Formula & Symmetry & Theory & Remark & Net magnetic moment per formula unit [μB] & Largest atomic moment [μB] & experiment \\
\hline
VCl4 & P21/c & rev-vdW-DF2 & open d shells are described poorly without a U; only collinear orders in a small cell were searched & 1 & 0.95 & - \\
cubic Ni4N & - & rev-vdW-DF2 & only collinear orders in a small cell were searched & 1.44 & 0.65 & - \\
CoF2 & P42/mnm & RPBE//rev-vdW-DF2 & open d shells are described poorly without a U; only collinear orders in a small cell were searched & 0.00 & 2.64 & ordered moment 2.57 μB (for Co, at a low temperature) \\
Sc5Cl8 & C2/m & optB88-vdW//rev-vdW-DF2 & has imaginary modes; open d shells are described poorly without a U; only collinear orders in a small cell were searched & 0.38 & 0.28 & - \\
Cr23C6-type Co23B6 & - & optB88-vdW//rev-vdW-DF2 & a lower electronic state may exist; only collinear orders in a small cell were searched & 27.71 & 1.89 & - \\
TiF2 & Fm-3m & optB88-vdW//rev-vdW-DF2 & open d shells are described poorly without a U; only collinear orders in a small cell were searched & 2 & 1.82 & - \\
Pt3O4 & Pm-3n & r2SCAN+rVV10//rev-vdW-DF2 & open d shells are described poorly without a U; only collinear orders in a small cell were searched & 0.26 & 0.06 & - \\
Sc2C & P-3m1 & RPBE//rev-vdW-DF2 & only collinear orders in a small cell were searched & 0.26 & 0.13 & - \\
MoBr3 & P63/mcm & r2SCAN+rVV10//rev-vdW-DF2 & has imaginary modes; open d shells are described poorly without a U; only collinear orders in a small cell were searched & 0.00 & 2.17 & - \\
CdCl2-type NiCl2 & R-3m & RPBE//rev-vdW-DF2 & open d shells are described poorly without a U; only collinear orders in a small cell were searched & 0.00 & 1.48 & ordered moment 2.11 μB (CdCl2 type, for Ni) \\
Sc7Cl10 & C2/m & RPBE//rev-vdW-DF2 & has imaginary modes; open d shells are described poorly without a U; only collinear orders in a small cell were searched & 0.12 & 0.12 & - \\
TiBr3 & R-3 & RPBE//rev-vdW-DF2 & has imaginary modes; open d shells are described poorly without a U; only collinear orders in a small cell were searched & 1 & 0.92 & - \\
L12 Ni3Al & - & r2SCAN+rVV10//rev-vdW-DF2 & only collinear orders in a small cell were searched & 0.91 & 0.33 & ordered moment 0.075 μB (cubic Cu3Au type (L1_2), for Ni, magnetisation) \\
Magnéli phase V5O9 & P-1 & optB88-vdW//rev-vdW-DF2 & open d shells are described poorly without a U; only collinear orders in a small cell were searched & 7 & 1.49 & - \\
MoI4 & Cmc21 & rev-vdW-DF2 & open d shells are described poorly without a U; only collinear orders in a small cell were searched & 0.00 & 0.85 & - \\
rutile-type VF2 & - & r2SCAN+rVV10//rev-vdW-DF2 & has imaginary modes; open d shells are described poorly without a U; only collinear orders in a small cell were searched & 3 & 2.77 & - \\